tetragonal perovskite BaTiO<sub>3</sub>, (001) in-plane biaxial strain of +2%, no out-of-plane cell relaxation by GGA-PBE (remark: without LO-TO splitting) -> top zone-centre optical mode 582 cm^-1 [experiment: unstrained BaTiO3 (P4mm): highest zone-centre phonon 515 cm⁻¹ (single crystal, Raman)]
trigonal ordered Sc<sub>0.5</sub>Ga<sub>0.5</sub>N (space group P3m1), in the unit cell of InGaN<sub>2</sub> by GGA-PBE -> bulk modulus B 119 GPa
rhombohedral YGaO<sub>3</sub> (space group R-3c) by WC -> conduction-band effective mass 0.48 m_0
orthorhombic Al<sub>2</sub>InN<sub>3</sub> (space group Cmc2<sub>1</sub>), biaxially strained by +1.5% in the (001) plane by GLLB-SC -> calculated band gap E<sub>g</sub> 3.39 eV